Simulation summary

Formula; Space group; System; Functional; Result; experiment
Al3Be2As3I4; C2, No. 5; -; HSE06+D3; formation energy -0.55 eV per atom; -
CdAl2PoTe3; Cm; (001) surface; HSE06, with the vacuum from r2SCAN+rVV10; "ionisation energy by HSE06 5.06 eV; electron affinity by HSE06 at the most stable face 3.17 eV"; -
TaSi2; I4/mmm, No. 139; spin polarization neglected; r2SCAN+rVV10; "density 9.10 g/cm³; cohesive energy 6.40 eV/atom; states at Fermi level 0.26 per eV per atom"; TaSi2 (hexagonal, P6222): density = 9.14 g/cm³ (theoretical density)
BiCaBa2O6; Fm-3m, No. 225; -; r2SCAN meta-GGA; formation energy -2.24 eV per atom; -
CaGe; Cmcm, No. 63; -; r2SCAN meta-GGA; "density 3.80 g/cm³; cohesive energy 3.74 eV/atom; states at Fermi level 0.338 per eV per atom"; -
Zn2Ba2ClF7; P21/m, No. 11; -; r2SCAN meta-GGA; "density 5.02 g/cm³; energy above competing phases 0 meV/atom; cohesive energy 4.47 eV/atom"; -
Be2BaSe3; Cmcm, No. 63; -; HSE06 hybrid DFT; calculated least direct gap 3.32 eV; -
Pt8Ti; I4/mmm, No. 139; -; r2SCAN meta-GGA; magnetic moment 0.00 μB per atom; -
Cu–0.11 at.% Zr alloy (200 nm grain size, Σ5(310) GBs); -; -; GGA-PBE; segregation energy -1.80 eV; -
BeK2O2; P21/c, No. 14; -; r2SCAN+rVV10; calculated band gap 3.55 eV; -
Ga3Ta5; P63/mcm, No. 193; -; r2SCAN meta-GGA; formation energy -0.24 eV per atom; Ga3Ta5 (I4/mcm): formation enthalpy = -226.4 kJ/mol, or -0.2933 eV/atom (powder, direct synthesis calorimetry at 1373 K)
Cu2O:N ([N] = 10^17 cm⁻³, growth temperature 630 °C, anion share 0); -; -; VASP (PBEsol); "acceptor level 0.145 eV; log10 of the compensating charge per cm³ 13.56"; -